vdW-DF3-opt2 predicts that TiBr<sub>2</sub> (titanium dibromide) (#164) (remark: in its own antiferromagnetic order) has a net magnetization of 0.00 μB/atom.

rev-vdW-DF2 predicts that Ca4GdO(BO3)3 (Cm) has a bulk elastic modulus of 103 GPa.

rev-vdW-DF2 gives Heusler LiPd<sub>2</sub>Ge a V/N of 13.8 Å3/atom.

optB86b-vdW gives GdIn<sub>3</sub> (#221) a formation energy from the elements of -0.47 eV/atom.

MS2 gives ZrSe<sub>3</sub> (zirconium triselenide) (#11) a formation energy from the elements of -1.17 eV/atom.

PBE0 predicts that GdPd<sub>3</sub> (#221) has a V/N of 17.5 Å3/atom. Measurements on it find a volume of 16.98 Å³/atom (diffraction).

r²SCAN0 gives BaNd2Ti3O10 (P21/m) (remark: it relaxed far from the starting structure; 4f levels left out) a calculated band-gap energy of 5.08 eV.

MS2 predicts that Cu2Sb-type dimanganese antimonide has a length of lattice vector a of 3.905 angstrom and a unit cell dimension c of 6.416 angstrom. Experimentally, it has a = 4.078, c = 6.557 Å (Cu2Sb type).

PBE+D3 gives beta-lead dioxide (#136) a formation energy from the elements of -0.86 eV/atom. As measured, it has a formation enthalpy of -277.4 kJ/mol (plattnerite, 298.15 K).

r²SCANh predicts that IrSe<sub>2</sub> (iridium diselenide) (#62) (on the r2SCAN structure) has a calculated E<sub>g</sub>^dir of 1.04 eV.

r2SCAN gives NdPO4 (P21/c) (remark: 4f levels left out) a calculated E<sub>g</sub>^dir of 6.41 eV.

revPBE predicts that K<sub>2</sub>Sn<sub>2</sub>S<sub>5</sub> (#15) has a V/N of 29.5 Å3/atom.

OFR2 gives eta-AuSn<sub>4</sub> (#68) a length of lattice vector a of 6.490 angstrom, a unit-cell edge length b of 11.787 angstrom and a unit cell dimension c of 6.478 angstrom. As measured, AuSn4 (Ccce) has a = 6.516 Å (298 K, Bond X-ray diffractometry, on the paper's own axes).

DD-r²SCANH with spin-orbit coupling gives K<sub>2</sub>ReH<sub>9</sub> (potassium nonahydridorhenate) (#189) (on the r2SCAN structure) a calculated band-gap energy of 8.13 eV.

r²SCAN+D3 predicts that B2 thallium chloride (remark: D3 may have made this false) has an ε<sub>inf</sub> of 5.05. In the lab, it shows an electronic permittivity of 5.1 (table mostly at 300 K).

revTPSS predicts that iridarsenite (iridium diarsenide) (#14) has a V/N of 17.4 Å3/atom. Measurements on IrAs2 (P21/c) find a volume of 17.34 Å³/atom (diffraction).

r²SCAN+rVV10 gives C14 ScFe<sub>2</sub> a formation energy from the elements of -0.14 eV/atom.

AM05 gives crednerite CuMnO<sub>2</sub> a calculated E<sub>g</sub>^dir of 0.71 eV.

vdW-DF3-opt2 predicts that GaMo4S8 (F-43m) has a formation energy from the elements of -0.87 eV/atom.

revPBE+D3 gives Pd<sub>3</sub>P<sub>2</sub>S<sub>8</sub> (palladium thiophosphate) (#164) a formation energy from the elements of -0.27 eV/atom.

BEEF-vdW predicts that sylvanite AgAuTe<sub>4</sub> has a length of lattice vector a of 9.190 angstrom, a unit-cell edge length b of 4.690 angstrom, a unit cell dimension c of 10.357 angstrom and a β angle of 123.72 °. Experimentally, AgAuTe4 (P2/c) has b = 4.478 Å (X-ray structure refinement, on the paper's own axes).

SCAN gives ThOS (thorium oxysulfide) (#129) a length of lattice vector a of 3.970 angstrom and a unit cell dimension c of 6.756 angstrom. Experiment gives it a = 3.973, c = 6.733 Å (PbFCl type, single crystal).

HSE06+D3 predicts that 1T-titanium diselenide (remark: without LO-TO splitting) has a maximum zone-center phonon frequency (no LO-TO splitting) of 339 cm⁻¹.

SCAN gives Ti2SnC MAX phase (P63/mmc) a bulk elastic modulus of 150 GPa. As measured, it has a bulk modulus of 152 GPa (MAX phase).